First-principles data

formula; space group; system; lab value; theory; remark; result
barium orthovanadate (Ba₃V₂O₈); R3̄m; (0001) plane strained biaxially by -1%; unstrained Ba3V2O8 (R-3m): volume = 15.88 Å³/atom (diffraction); BLYP; -; cell volume per atom 16.8 A^3/atom
CsPbCO3F; P-6m2; +1.5% biaxial strain in the (0001) plane; unstrained CsPbCO3F (P-6m2): highest zone-centre phonon = 1407 cm⁻¹ (vibrational spectroscopy); r2SCAN meta-GGA; without LO-TO splitting; highest phonon wavenumber at q = 0 (without LO–TO splitting) 1416 cm⁻¹
Re₂TaTi; Pmmm; -; -; HSE06 hybrid DFT; -; "shear sound speed (polycrystalline) 2.724 km/s; θD from elastic constants 364.1 K"
SrPt3In2; P6/mmm; -; -; rev-vdW-DF2; -; E_form -0.60 eV atom⁻¹